We ran PW91 on rock-salt HfN and found that its DOS within ~0.2 eV of EF is 0.300 states/eV per atom and its mean Fermi velocity ⟨vF⟩ is 11.01 10⁵ m/s.
We ran MACE-MPA-0 (machine-learned potential) on Ba2SrCaTi4O12 in Imm2 and found that its average volume per atom is 12.8 Å3/atom.
When ordered Zr0.4Ti0.6N in R-3m is calculated with r2SCAN+D3(BJ), the DOS within ~0.4 eV of EF is 0.375 states/eV per atom.
When Sn3Ge2Si in P3m1 is calculated with PBEsol, the bulk modulus K is 53 GPa.
We ran PBEsol on ScAlO3 in R3c and found that its bulk modulus K is 191 GPa. When ScAlO3 (orthorhombic perovskite, Pnma) is measured, the bulk modulus is 232 GPa (298 K).
When an isolated sheet of ordered InSe0.5S0.5 in P63mc (2-layer slab) is calculated with PBE+D3(BJ), the cleavage energy Ecl is 0.30 J/m^2.
When ordered Al0.5In0.5P in P-4m2 is calculated with PBE, the bulk modulus K is 72 GPa.
When a niobium-for-titanium substitution (11-fold site) in ordered Hf0.25Ti0.75O2 in Cm (doped with 16.7% niobium) is calculated with PBEsol (remark: doubtful: the moment doesn't fit the electron count, so bands are partly filled on this k-mesh), the calculated max. energy gap near EF is 2.921 eV and the calculated E_LUMO − E_HOMO is 0.000 eV.
We ran RPBE on InGaAsBi in Pmm2 (under +2.4% of biaxial strain in the (100) plane ({100} on the underlying tetragonal axes)) and found that its DOS within ~0.4 eV of EF is 0.166 states/eV per atom.
When a sulfur-for-oxygen substitution (site 1 of 9) in rhombohedral Ca3SiO5 (1 out of 15) is calculated with PBEsol, the lattice parameter a is 7.193 Å, the c lattice constant is 25.60 Å, the average nearest-neighbor distance at the doped site is 2.103 Å and the relative variation of the volume per atom is 5.118 %.
We ran PBE+D3(BJ) on 3R-NbSe2 and found that its average volume per atom is 20.9 Å3/atom. In the lab, it shows a volume of 21.62 Å³/atom (diffraction).
We ran PBE on the (010) surface of ZrGeO4 in Cmmm (16.9 Å film) and found that its CBM depth below vacuum is 6.15 eV.
We ran PBEsol on the (001) surface of bcc Fe in Im-3m (7.2 Å film) and found that its surface energy per unit area is 2.93 J/m^2. Experimentally, Fe (Im-3m) has a mean surface energy of 1.95 J/m².
When a neutral arsenic-on-aluminum antisite (site 3 of 3) in ordered Ga0.625Al0.375As in P3m1 (48-atom supercell) is calculated with r²SCAN (remark: doubtful), the calculated max. energy gap near EF is 0.519 eV.
When AlGa3Sb2As2 in Fmm2 is calculated with PET-OMat-S (machine-learned potential), the formation energy per atom is -0.23 eV atom⁻¹.
We ran HSE06 on a niobium-for-tellurium substitution in trirutile Fe2TeO6 (1 out of 4) (remark: not the ground state) and found that its net μ_spin per cell is 27 Bohr magnetons and its maximum site-projected spin moment is 4.043 Bohr magnetons.